Calculated properties

Crystal	Symmetry	Case	Functional	Remark	Result	measured
MoReS3Se	P3m1	-	PBE+D3(BJ)	-	volume 17.9 Å³ per atom	-
ReMoV2SeS7	-	isolated sheet	PBEsol	-	largest spin moment on one atom 0.511 μB	-
CoBaSO	No. 63	collinear AFM, moments changing sign from one (100) plane to the next	PBEsol	-	volume 18.3 Å³ per atom	-
ZnSiO3	No. 72	-	MACE-MPA-0 (machine-learned potential)	-	volume 14.5 Å³ per atom	ZnSiO3 (C2/c): volume = 11.05 Å³/atom (diffraction)
CuLu3S3Te2	No. 189	under biaxial strain of +3% in the (10-10) plane, other dimensions fixed	r²SCAN+D4	-	computed band gap 1.76 eV	-
VAsBr	-	sheet, +2% biaxial strain in its plane	PBE	-	density of states within about 0.2 eV of the Fermi level 0.710 states/eV per atom; spin polarisation near the Fermi level -33.82 %; energy relative to the unstrained cell 7.841 meV/atom; mean in-plane stress, positive in tension 1.549 N/m	-
Ruddlesden–Popper Sn2Ba3O7	-	-	mBJ	doubtful	hole mass (harmonic mean over directions) 1.843 m_e	-
α-AuO2F6	-	[100] axis strained uniaxially by -1%	r²SCAN+D3(BJ)	-	volume 12.5 Å³ per atom	unstrained AuO2F6 (P-1): volume = 13.06 Å³/atom (diffraction)
ordered In0.5Ga0.5Sb	No. 156	[11-20] axis strained uniaxially by +1%	PET-OMat-S (machine-learned potential)	-	energy relative to the unstrained cell 0.502 meV/atom; uniaxial stress, positive in tension 0.515 GPa	-
AlIn2NSb2	No. 119	-	PET-MAD-S 1.6 (machine-learned potential)	-	volume 25.5 Å³ per atom	-
Zr2HfS6	-	isolated sheet, uniaxial ΔL/L0 = +3% along the in-plane direction orthogonal to a shortest lattice vector	HSE06@PBE	-	computed band gap 2.13 eV	-
MgIn2TiS6	R3	-	PBEsol	doubtful	electron effective mass 0.40 electron masses	-
BAl2AsSb2	No. 156	-	PBE	without LO-TO splitting	highest zone-center phonon 574 cm⁻¹	-
In2Te5	No. 87	-	PBEsol	-	elastic constant C13 8.45 GPa; elastic constant C33 53.89 GPa; elastic constant C44 12.16 GPa; Poisson's ratio (Hill average) 0.192; longitudinal speed of sound in a polycrystal 2.542 km/s; transverse speed of sound in a polycrystal 1.569 km/s	-
Nb2SrO6	No. 123	(001) biaxial strain, ε = +2.25%	HSE06@PBE	-	computed smallest direct gap 4.013 eV	unstrained Nb2SrO6 (P21/c): band gap = 4.18 eV (powder, UV-vis diffuse reflectance absorption edge)
PtHfS2Se2	No. 10	+2.25% [001]/[010] shear strain	r²SCAN+rVV10	-	computed band gap 0.68 eV	-
ZnCa5O6	No. 164	-	LDA	-	electron effective mass 0.67 electron masses	-
ordered Ga0.75Al0.25P	No. 38	under biaxial strain of +1.5% in the (001) plane, other dimensions fixed	GW (G0W0@PBE)	-	computed band gap 2.06 eV	-
Al2Sc2C2Si	No. 160	-	LDA	doubtful: it includes the strain energy of another functional's geometry	formation energy 0.13 eV per atom	-
FeAs	No. 194	-	PBEsol	-	volume 13.5 Å³ per atom	FeAs (Pnma): volume = 13.81 Å³/atom (diffraction)
w-BN	P63mc	+3% biaxial strain in the (0001) plane	PBE	-	computed band gap 5.40 eV	unstrained BN (phase not stated): band gap = 6.4 eV (300 K, indirect)
BePbS2	No. 156	-	MACE-MPA-0 (machine-learned potential)	doubtful: it includes the strain energy of another functional's geometry	formation energy -0.51 eV per atom	-
Mn3TlV4O12	No. 204	-	r²SCAN	-	largest spin moment on one atom 4.230 μB	-
Sn2Mg5O7	No. 12	-	PBEsol	-	mean distance from the Sn site to its 6 nearest neighbours 2.506 Å	-
V2Cr2Cs2O9	No. 1	-	r²SCAN	-	largest spin moment on one atom 2.890 μB	-
Ga2AsSb	Cm	-	PBEsol	-	mean distance from the Ga site to its 6 nearest neighbours 2.825 Å	-
zinc-blende AlP	F-43m	-0.8% biaxial strain in the (001) plane	PET-OMat-S (machine-learned potential)	-	energy relative to the unstrained cell 1.118 meV/atom; mean in-plane stress, positive in tension -1.061 GPa	-
B6N5P	No. 8	(001) biaxial strain, ε = +2.4%	MACE-MPA-0 (machine-learned potential)	-	volume 7.1 Å³ per atom	-
LiFeSnO4	I-4m2	-	PBE	-	magnetic moment 0.00 μB per atom	-
ordered Sc0.75In0.25N	No. 166	-	HSEsol	-	computed smallest direct gap 2.780 eV	-
NiLu2Si3	No. 58	-	PBE	-	formation energy -0.73 eV per atom	-
ZrAl2PbO6	No. 155	-	PBEsol	-	electron effective mass 1.29 electron masses	-